Simulation summary

| Formula | Symmetry | System | lab value | Method | Calculated band gap [eV] |
|---|---|---|---|---|---|
| In2Sb4S8ClF | Cm | - | - | SOGGA11 | 1.5 |
| (010)-oriented TaRu3Co2Al4 surface | Amm2 | 8.4 Å thick film | - | DFT-PBEsol | 0.0 |
| BaSrMg2Ag2 | Fmm2 | - | - | DFT (LDA) | 0.0 |
| Mn5Co6Si | Immm | - | - | DFT-HSE06 | 0.0 |
| Nb3WC4 | R-3m | - | - | HSE12 | 0.0 |
| AgAlS2 | P3m1 | - | AgAlS2 (I-42d): band gap = 3.19 eV (the energy of the direct band-edge exciton, at 300 K, by thermoreflectance spectroscopy, on a single crystal) | DFT-HSE06 | 2.9 |
| Ca2ZnO3 | Cmc21 | (100) surface, 11.2 Å film | - | DFT-r2SCAN | 2.3 |
| BiSb3SeTe5 | Pm | - | - | B3LYP | 0.8 |
| Y4Au3Zn | P4/mmm | - | - | r2SCAN+SOC | 0.0 |
| InSbNb2O8 | C2 | - | - | vdW-DF2 | 1.3 |
| Sr2YCu3O6 | - | (101) surface slab, with a thickness of about 11 Å, orientation given in the ordered crystal's own axes | - | HSE12 | 0.0 |
| (001)-oriented ZrIr2Si surface | Cmcm | 3.4 Å thick film | - | DFT-PBEsol | 0.0 |
| PoSe3 | Im-3m | - | - | DFT-HSE06 | 0.0 |
| Rh2NiIn3 | P-3m1 | - | - | DFT-HSE06 | 0.0 |
| (11-20)-oriented BaMoF6 surface | R-3m | 3.7 Å thick film | - | DFT-HSE06 | 2.4 |
| In2AlN2P | Imm2 | (010) surface, 5.0 Å film | - | DFT-HSE06 | 0.0 |
| BiSO3F | P21/m | (010) surface, 3.5 Å film | - | DFT-r2SCAN | 2.4 |
| (001)-oriented KNaZnSe2 surface | C2/c | 10.8 Å thick film | - | HSE12s | 2.9 |
| Co2PtNi2Al5 | P4/mmm | - | - | DFT-HSE06 | 0.0 |
| lithium metathioborate (LiBS2) | I-42d | - | - | DFT-HSE06 | 3.4 |
| LaCdIn2Al4 | P4/mmm | - | - | DFT-HSE06 | 0.0 |
| CaMgP2Te5Se | P1 | - | - | r2SCAN+D3(BJ) | 1.5 |
| CuAgHgSiS4 | I-4 | - | - | DFT-HSE06 | 1.4 |
| Y3ScIn4 | P4/mmm | (110) surface, 7.7 Å film | - | DFT-r2SCAN | 0.0 |